PbGe (lead germanide) (I-4m2)
functional: r²SCAN
mean atomic volume: 25.6 Å^3/atom

LiBiPb2O6 (lithium bismuth lead oxide) (P4/mmm)
functional: r²SCAN
mean atomic volume: 14.7 Å^3/atom

Tl3BiSbCl9 (P3m1)
functional: PBE
mean atomic volume: 34.9 Å^3/atom

B2 RuTa
functional: PET-OMAD-S (machine-learned potential)
mean atomic volume: 15.5 Å^3/atom
experiment: volume = 16.19 Å³/atom (diffraction)

HfTi2SiO8 (Pmmm)
functional: PBEsol
mean atomic volume: 10.3 Å^3/atom

SnSb2Se2Te2 (R3m), +1% uniaxial strain along [1-100]
functional: LDA
mean atomic volume: 28.3 Å^3/atom

ordered Mg0.5Zn0.5O (P3m1), -3% biaxial strain in the (0001) plane
functional: SevenNet-l3i5 (machine-learned potential)
mean atomic volume: 11.9 Å^3/atom

ZrPtSe4 (zirconium platinum selenide) (C2/m)
functional: r2SCAN+rVV10
mean atomic volume: 24.0 Å^3/atom

Ag-Ga compound AgGa4 (P-6m2)
functional: SevenNet-l3i5 (machine-learned potential)
mean atomic volume: 18.6 Å^3/atom

CsCl-type LaHg (Pm-3m)
functional: PBE
mean atomic volume: 30.0 Å^3/atom
experiment: volume = 28.85 Å³/atom (diffraction)

IrPtGeSi (P21/m)
functional: PBEsol
mean atomic volume: 15.2 Å^3/atom

ordered Sn0.25Si0.75 (R-3m)
functional: LDA
mean atomic volume: 22.7 Å^3/atom

Cu2GaVSe4 (I-4)
functional: PET-OMat-S (machine-learned potential)
mean atomic volume: 22.5 Å^3/atom

ordered Hf0.5Ti0.5N (P-6m2)
functional: SCAN
mean atomic volume: 10.5 Å^3/atom

In2AuSb3 (indium gold antimonide) (Imm2)
functional: PBE+D3
mean atomic volume: 33.4 Å^3/atom

ordered W0.5Mo0.5Al5 (P312)
functional: r²SCAN
mean atomic volume: 15.1 Å^3/atom